| Compound | Space group | Case | Functional | Remark | Result | expt. |
|---|---|---|---|---|---|---|
| Bi<sub>2</sub>O<sub>3</sub>(001) | P-42<sub>1</sub>c | 8.3 Å slab | PET-OMAD-S (machine-learned potential) | - | surface energy 0.67 J/m2 | - |
| hexagonal InGaO<sub>3</sub>(10-10) | - | 5.7 Å slab | DFT (LDA) | - | mean distance to the nearest neighbour 1.938 Å; distance between the film's outermost nuclei 4.710 Å; shortest distance between two atoms 1.803 Å | - |
| InAlO<sub>3</sub> | P6<sub>3</sub>/mmc | - | PBE+D3(BJ) | doubtful: it includes the strain energy of another functional's geometry | formation energy -2.35 eV/atom | - |
| tetragonal WSi<sub>2</sub> | - | - | DFT-PBEsol | - | lattice constant a 3.201 Å; lattice constant c 7.815 Å; density 9.953 g/cm³; mean distance to the nearest neighbour 2.595 Å; shortest distance between two atoms 2.589 Å | a = 3.213, c = 7.887 Å (C11b), density 9.9 g/cm³ (300 K) |
| rocksalt NaF(001) | Fm-3m | 9.3 Å slab | DFT-PBEsol | - | surface energy 0.29 J/m2 | - |
| Mo<sub>18</sub>B<sub>11</sub>P | Amm2 | - | DFT-PBE | - | density of states within about 0.4 eV of the Fermi level 0.572 states/eV per atom | - |
| Ni3Sn | P63/mmc | (0001) surface, 10.6 Å film | PET-MAD-S 1.6 (machine-learned potential) | - | surface energy 1.65 J/m2 | - |
| Li4Cl3F | Pm-3m | - | DFT-PBEsol | - | volume 14.6 Å³/atom | - |
| FeNiTlTeS | C2221 | - | DFT (LDA) | not the ground state | magnetic moment 0.40 μB/atom | - |
| Ta | - | (111) surface slab, around 10 angstroms thick, outermost tantalum swapped out for niobium | DFT-PBE | - | work function 3.71 eV | - |
| HfSn<sub>3</sub>O<sub>8</sub>(010) | Cmmm | 3.4 Å slab | DFT-PBE | - | work function 5.99 eV | - |
| alpha-CsHF<sub>2</sub>(100) | I4/mcm | 15.3 Å slab | DFT (LDA) | - | electron affinity 1.17 eV | - |
| CuAu-ordered InGaSb2 | P-4m2 | - | PBE+D3(BJ) | doubtful | elastic constant C44 28.68 GPa; Poisson's ratio (Hill average) 0.297; longitudinal speed of sound in a polycrystal 3.642 km/s; transverse speed of sound in a polycrystal 1.958 km/s; elastic Debye temperature 204.5 K | - |
| rutile GeO<sub>2</sub>(100) | - | 8.8 Å slab | DFT (LDA) | - | surface energy 1.41 J/m2 | - |
| GeSi<sub>2</sub>N<sub>4</sub> | Pm | Al<sub>Si</sub> center (site 1 of 4), 1 out of 8 | hybrid DFT (HSE06) | - | computed widest gap near the Fermi level 4.358 eV; computed gap between filled and empty levels 0.000 eV; largest spin moment on one atom 0.263 μB | - |
| AlSb | F-43m | H<sub>i</sub> (q = 0) center, 32 atoms per supercell | DFT-PBE | - | computed widest gap near the Fermi level 0.534 eV; computed gap between filled and empty levels 0.000 eV | undoped AlSb (F-43m): band gap 1.58 eV (indirect) |
| CaCO | - | (100) surface slab, slab thickness of about 9 Å | DFT (LDA) | - | density of states within about 0.2 eV of the Fermi level 0.538 states/eV per atom | - |
| TaMo3Se5S3 | - | sheet | DFT-PBE | doubtful: it includes the strain energy of another functional's geometry | energy of mixing from Mo4Se5S3 and Ta4Se5S3 as such sheets 15.93 meV/atom | - |
| TaNbN<sub>2</sub>(010) | Imm2 | 4.3 Å slab | hybrid DFT (HSE06) | - | computed band gap 0.00 eV | - |
| AuCu3-type YIn<sub>3</sub> | Pm-3m | - | DFT (r2SCAN) | - | volume 24.6 Å³/atom | volume 24.33 Å³/atom (diffraction) |
| Sr<sub>3</sub>Ca<sub>5</sub>In<sub>2</sub>Bi<sub>2</sub> | Fmm2 | - | DFT (r2SCAN) | - | formation energy -0.64 eV/atom | - |
| LiCrSSe(11-20) | R3m | 5.4 Å slab | vdW-DF-cx | - | work function 4.34 eV | - |
| In<sub>2</sub>GaAl<sub>3</sub>N<sub>6</sub> | P3m1 | H<sub>i</sub> (q = 0) center, pure-element reservoirs, 36-atom supercell | PBE+D3(BJ) | doubtful: it includes the strain energy of another functional's geometry | formation energy 1.36 eV | - |
| ZnGeHf<sub>2</sub>O<sub>6</sub> | R3 | - | DFT-PBE | - | computed band gap 2.34 eV | - |